First-principles data

RuRhAl2 [P4/mmm]; SG4; incompressibility: 217 GPa
tetragonal Ga3AuSc4 [P4/mmm, #123]; SevenNet-l3i5 (machine-learned potential); incompressibility: 80 GPa
tetragonal NiPt3Co2 [P4/mmm, #123]; EAM (force field); incompressibility: 228 GPa
cubic Mn3Ge [Pm-3n, #223]; r2SCAN (remark: doubtful); incompressibility: 87 GPa [measured: Mn3Ge (hexagonal kagome, antiferromagnetic, P63/mmc): bulk modulus 65.9 GPa (single crystal, 300 K, resonant ultrasound spectroscopy)]
tetragonal VNb2C2 [P4/mbm, #127]; r2SCAN; incompressibility: 282 GPa
Ni3Sn2Sb [Cmcm]; PBEsol; incompressibility: 131 GPa
perovskite cesium calcium hydride [Pm-3m, #221]; PET-OMat-S+D3(BJ) (machine-learned potential); incompressibility: 25 GPa
trigonal Fe2SrO6 [P-31m, #162]; r2SCAN (remark: not the ground state); incompressibility: 115 GPa
La4Y2Sb3P [Amm2]; PET-OMAD-S (machine-learned potential); incompressibility: 58 GPa
tetragonal ZnZr5 [P4/mmm, #123]; HSE03; incompressibility: 94 GPa
Ag2GaAl6 [C2/m]; PET-MAD-S 1.6 (machine-learned potential) (remark: doubtful); incompressibility: 94 GPa
tetragonal ScMgNO [P4/mmm, #123]; r2SCAN; incompressibility: 188 GPa
Co2PtNi2Al5 [P4/mmm]; PBEsol; incompressibility: 188 GPa
orthorhombic Zn2MgSrF8 [Cmmm, #65]; PBEsol; incompressibility: 90 GPa
NiSbO2 [C2221]; PET-OMat-S (machine-learned potential); incompressibility: 65 GPa
Au3TaSe4 [P-43m]; PET-OMat-S (machine-learned potential); incompressibility: 28 GPa